DFT results

compound  space group  theory  remark  result  measured
CuMg4O5  I4/mmm  r²SCAN  the magnetic order is undecided  maximum local moment m_max 0.65 μB; saturation magnetization 0.13 T; magnitude of the spin polarisation P at the Fermi energy 100 %; energy by which FM order is favored over the best competing order 0.0 meV per magnetic atom  -
LuWO4  P2/c  r2SCAN+rVV10  -  maximum local moment m_max 0.35 μB; saturation magnetization 0.00 T; energy by which FM order is favored over the best competing order -9 meV per magnetic atom  -
Fe₇Os  Im3̄m  r²SCAN  -  maximum local moment m_max 2.87 μB; saturation magnetization 2.33 T; magnitude of the spin polarisation P at the Fermi energy 35 %; energy by which FM order is favored over the best competing order 97 meV per magnetic atom  -
Ba₁₆Hf₇MoO₃₂  P4/mmm  PBE0  the magnetic order is undecided  maximum local moment m_max 1.05 μB; saturation magnetization 0.03 T  -
Nd₂Fe₁₅Co₂  R3̄m  r²SCAN  4f moments left out  maximum local moment m_max 2.86 μB; saturation magnetization 1.84 T; magnitude of the spin polarisation P at the Fermi energy 53 %; energy by which FM order is favored over the best competing order 141 meV per magnetic atom  -
Ti4NbBi4  I4/m  r²SCAN  the magnetic order is undecided  maximum local moment m_max 0.43 μB; saturation magnetization 0.10 T; magnitude of the spin polarisation P at the Fermi energy 26 %; energy by which FM order is favored over the best competing order 3 meV per magnetic atom  -
Mn₄GeP  Pnma  r²SCAN  -  maximum local moment m_max 3.79 μB; saturation magnetization 0.23 T; magnitude of the spin polarisation P at the Fermi energy 29 %; energy by which FM order is favored over the best competing order -21 meV per magnetic atom  -
Ca₇ScF₁₆  Fm3̄m  r²SCAN  the magnetic order is undecided  maximum local moment m_max 0.65 μB; saturation magnetization 0.04 T; energy by which FM order is favored over the best competing order 0.0 meV per magnetic atom  -
NbWO₅  C2/c  HSEsol  -  maximum local moment m_max 0.39 μB; saturation magnetization 0.14 T  -
GdMgGa  P6̄2m  r²SCAN  the magnetic order is undecided  maximum local moment m_max 7.20 μB; saturation magnetization 0.00 T; magnitude of the spin polarisation P at the Fermi energy 0.00 %; energy by which FM order is favored over the best competing order -30 meV per magnetic atom  -
WFeB  Pnma  r²SCAN  -  maximum local moment m_max 2.00 μB; saturation magnetization 0.00 T; magnitude of the spin polarisation P at the Fermi energy 0.00 %; energy by which FM order is favored over the best competing order -65 meV per magnetic atom  ordered moment = 0.8 μB (for Fe, 8 K, neutron powder diffraction)
Nb₃V₂Ge₃  P6₃/mcm  r²SCAN  the magnetic order is undecided  maximum local moment m_max 0.09 μB; saturation magnetization 0.04 T; magnitude of the spin polarisation P at the Fermi energy 17 %; energy by which FM order is favored over the best competing order 3 meV per magnetic atom  -
BaY₂CoO₅  Pnma  r2SCAN+U  -  maximum local moment m_max 2.50 μB; saturation magnetization 0.00 T; energy by which FM order is favored over the best competing order -1 meV per magnetic atom  -
Pb₁₅CrS₄₈  Cm  r2SCAN+rVV10  the magnetic order is undecided  maximum local moment m_max 3.24 μB; saturation magnetization 0.03 T; energy by which FM order is favored over the best competing order 0.0 meV per magnetic atom  -
KSbO3-type La₃Ir₃O₁₁  -  r²SCAN  the magnetic order is undecided  maximum local moment m_max 0.49 μB; saturation magnetization 0.00 T; magnitude of the spin polarisation P at the Fermi energy 0.00 %; energy by which FM order is favored over the best competing order -25 meV per magnetic atom  -
Cu8CoGa7O16  P1  r²SCAN  the magnetic order is undecided  maximum local moment m_max 2.44 μB; saturation magnetization 0.12 T; energy by which FM order is favored over the best competing order 1 meV per magnetic atom  -